Crystal; Space group; Case; Functional; Remark; Highest Γ-point phonon frequency [cm⁻¹]; lab value
cubic perovskite BaMoO3; Pm-3m; -; HSEsol; without LO-TO splitting; 573; -
ScMo2B6; P6/mmm; -; GGA-PBEsol; without LO-TO splitting; 859; -
HfNiAg; I4mm; -; PET-OMat-S (machine-learned potential); without LO-TO splitting; 185; -
ScAl₄N₅; I4̄m2, No. 119; uniaxially strained by -0.75% along [100]; GGA-PBEsol; without LO-TO splitting; 818; -
AgZn2InO4; I-42m; -2% uniaxial strain along [110]; PET-MAD-S 1.6 (machine-learned potential); without LO-TO splitting; 583; -
chalcopyrite CuInS2; I-42d; -1.5% biaxial strain in the (001) plane; r²SCAN; without LO-TO splitting; 326; unstrained CuInS2 (I-42d): highest zone-centre phonon = 328 cm⁻¹ (infrared spectroscopy)
L11 PtCu; R-3m; -; r²SCAN; without LO-TO splitting; 238; -
Ga2AlAsSb2; P3m1; +1.5% uniaxial strain along [0001]; r²SCAN; without LO-TO splitting; 325; -
CoPtSe₄; P2/m, No. 10; uniaxially strained by +3% along [010], zero transverse strain; rVV10; without LO-TO splitting; 249; -
La₂Rh₂Ag; P2/m, No. 10; biaxially strained by +2.4% in the (001) plane; PET-MAD-S 1.6 (machine-learned potential); without LO-TO splitting; 168; -
Rb₄HClBr₂; P2/m, No. 10; uniaxially strained by -3% along [001]; CHGNet 0.3.0+D3(BJ) (machine-learned potential); without LO-TO splitting; 515; -
BaMgPt₂O₆; Amm2, No. 38; -; r²SCAN; without LO-TO splitting; 716; -
BaGa₂; I4₁/amd, No. 141; -; PET-MAD-S 1.6 (machine-learned potential); without LO-TO splitting; 173; -
Sr₄ZnIn; P4/mmm, No. 123; uniaxially strained by +2.4% along [001]; r²SCAN; without LO-TO splitting; 109; -
Sn2Ge2SSe3; R3m; -; GGA-PBEsol; "doubtful: it relaxed to a cell whose proportions differ from the given one's by over 8%; without LO-TO splitting"; 217; -
Cs₃AgMoWO₈; P3m1, No. 156; lattice fixed to that of Cs₃NaMoWO₈; HSE; without LO-TO splitting; 961; -
AuSn₂Sb; R3m, No. 160; -; GGA-PBEsol; without LO-TO splitting; 126; -
KTlCu₄Nb₂S₈; Pm, No. 6; -; r²SCAN; without LO-TO splitting; 445; -
Nb₂O₅; Fdd2, No. 43; -; GGA-PBEsol; without LO-TO splitting; 988; Nb2O5 (H, P2/m): highest zone-centre phonon = 995 cm⁻¹ (298 K)
ScNiCoIn; F4̄3m, No. 216; -; GAM; without LO-TO splitting; 264; -
chalcopyrite CdGeAs₂; -; at p = 2 GPa; r²SCAN; without LO-TO splitting; 273; CdGeAs2 (I-42d) at ambient pressure: highest zone-centre phonon = 273.7 cm⁻¹ (room-temperature micro-Raman)
B₂AsSb; P4̄m2, No. 115; +4.5% [100]/[001] shear strain; GGA-PBEsol; without LO-TO splitting; 680; -
CsRbCaCl₄; I4mm, No. 107; -; PET-OMat-S (machine-learned potential); without LO-TO splitting; 261; -
La₂TiNbGe₂; P4̄m2, No. 115; biaxially strained by +1% in the (001) plane; r²SCAN; without LO-TO splitting; 251; -
Ta₂CrIr; P4/mmm, No. 123; at p = 4 GPa; HSE; without LO-TO splitting; 303; -
Sr₂PtCoSi₂; P4̄m2, No. 115; -; GGA-PBEsol; without LO-TO splitting; 378; -
WRuCoCu; Pmmm; -; PET-OMat-S (machine-learned potential); without LO-TO splitting; 254; -
Heusler MnCo₂Ge; -; at p = 5 GPa; HSE; without LO-TO splitting; 293; -
B19 TiAu martensite; -; biaxially strained by +1% in the (001) plane; r²SCAN; without LO-TO splitting; 210; -
zinc-blende ZnS; F-43m; +6.75% shear strain between [110] and [001]; r²SCAN; without LO-TO splitting; 280; unstrained ZnS (F-43m): highest zone-centre phonon = 276.9 cm⁻¹ (inelastic neutron scattering at room temperature)
paramontroseite VO₂; -; -; r²SCAN; without LO-TO splitting; 611; VO2 (low-temperature phase, P21/c): highest zone-centre phonon = 710 cm⁻¹ (infrared-active, E perpendicular to a_m, infrared spectroscopy)
NbIrTiAl; F4̄3m, No. 216; lattice fixed to that of NbIrCuAl; r²SCAN; without LO-TO splitting; 350; -